According to optB88-vdW, monoclinic TiSi3O8 in P2/m, no. 10 has a conduction-band effective mass of 1.12 m_0.
At the r2SCAN level, TiNb6Al in Amm2 shows a crystal density of 7.436 g/cm³, a mean nearest-neighbour distance of 2.811 angstrom, an a-axis length of 3.348 angstrom, a b lattice parameter of 9.141 angstrom, a unit cell dimension c of 9.227 angstrom and an average of the 14 shortest interatomic distances from the Al site of 3.048 angstrom.
According to WC, KScC2O6 in R-3 has a conduction-band effective mass of 1.22 m_0.
According to HSE06+D3, rhombohedral carbonyl sulfide in R3m, no. 160 has a c33 of 21.59 GPa, a c44 of 1.51 GPa and a ν_VRH of 0.272.
According to LDA, HfSiO4 in Cmmm has a calculated bandgap energy of 1.75 eV. As measured, HfSiO4 (amorphous) has a band gap of 6.0 eV.
According to PBEsol, zinc blende SiGe (ε_[001] = -1%, uniaxial) has an atomic volume of 21.1 Å^3/atom.
At the rev-vdW-DF2 level, rhombohedral CaS2C2O6F6 in R-3, no. 148 ((0001)-plane biaxial strain: +2.4%, cell clamped out of plane) (remark: doubtful) shows a hole effective mass mh* harmonically averaged over directions of 6.186 m_0.
According to LDA, triclinic C6H22Cl4N2Sn in P-1, no. 2 (remark: doubtful: it includes the strain energy of another functional's geometry) has a ΔEf of -0.50 eV atom⁻¹.
At the LDA level, TaCo in Pm-3m (remark: not the ground state; doubtful) shows an atomic volume of 13.4 Å^3/atom.
According to r2SCAN, orthorhombic HfTi2N in Cmmm, no. 65 has a mean density of states in a window of roughly ±0.2 eV centred on EF of 0.420 states/eV per atom and a ⟨vF⟩ of 3.741 10⁵ m/s.
According to MS2, hexagonal Ta4SnC2S in P-6m2, no. 187 (remark: doubtful: it includes the strain energy of another functional's geometry) has a ΔEf of -0.55 eV atom⁻¹.
According to PBEsol, orthorhombic HfZrMo6N8 in Fmmm, no. 69 has an atomic volume of 10.4 Å^3/atom.
At the HSE06 level, Ba2Fe2OSe2Cl2 in I4/mmm shows an atomic volume of 22.5 Å^3/atom.
According to LDA, orthorhombic Sn4S3Se in Amm2, no. 38 (lattice parameters set to Pb4S3Se values) has a calculated minimum vertical band gap of 0.710 eV. As measured, SnS0.75Se0.25 (alloy, orthorhombic, Pnma) has a smallest direct gap of 1.2 eV (film, UV-Vis transmission).
At the HSE06 level, monoclinic Ge3Si4C3 in Cm, no. 8 ((100)-plane biaxial strain: +1.5%, cell clamped out of plane) shows a calculated bandgap energy of 0.00 eV.
At the SevenNet-0 (machine-learned potential) level, tetragonal La2Hf2O5Se2 in I4/mmm, no. 139 shows a modulus of rigidity (Hill average) of 40.68 GPa, a VRH-averaged elastic modulus E of 106.2 GPa, a c11 of 168.3 GPa, a c12 of 52.34 GPa, a c13 of 65.58 GPa and a c33 of 123.4 GPa.
According to CAM-B3LYP, monoclinic K2PbSnGeSe4 in Cm, no. 8 has an onset energy of strong light absorption (abs. coeff. 10/μm) of 4.222 eV, a reflectance (589 nm) of 18.30 %, a real refractive index (589 nm) of 2.495, a k (589 nm) of 0.000, a real refractive index (193 nm) of 2.990 and a k (193 nm) of 1.397.
According to MS-PBEl, hexagonal Cu2Ag in P6_3/mmc, no. 194 has a mean density of states in a window of roughly ±0.2 eV centred on EF of 0.259 states/eV per atom.
At the CHGNet 0.3.0 (machine-learned potential) level, rhombohedral MgNi2TaO6 in R3, no. 146 shows a min. optical phonon freq. at Γ (imag. as negative) of 105.3 cm⁻¹.
According to LDA, trigonal ScTiPbN in P-3m1, no. 164 (P-3m1 atomic arrangement with 0% mixed pairs) has a mean density of states in a window of roughly ±0.4 eV centred on EF of 0.494 states/eV per atom.
According to HSE06@PBE, wolframite indium tantalate (ε_[100] = -3%, uniaxial) has a calculated minimum vertical band gap of 5.660 eV.
According to r2SCAN, monoclinic CsY5S8 in C2/m, no. 12 (biaxial ε∥ = -3.6%, (001) plane) has an elastic strain energy of 24.91 meV/atom and a mean in-plane normal stress in the tension-positive convention of -4.136 GPa.
At the HSE06 level, MgCd2Zn3Te6 in Cm (-0.75% biaxial strain in the (010) plane) shows a calculated bandgap energy of 1.87 eV.
At the HSE03 level, orthorhombic MnFe8Ni3 in Pmmm, no. 47 (under an applied pressure of 2.5 GPa) shows a calculated bandgap energy of 0.00 eV.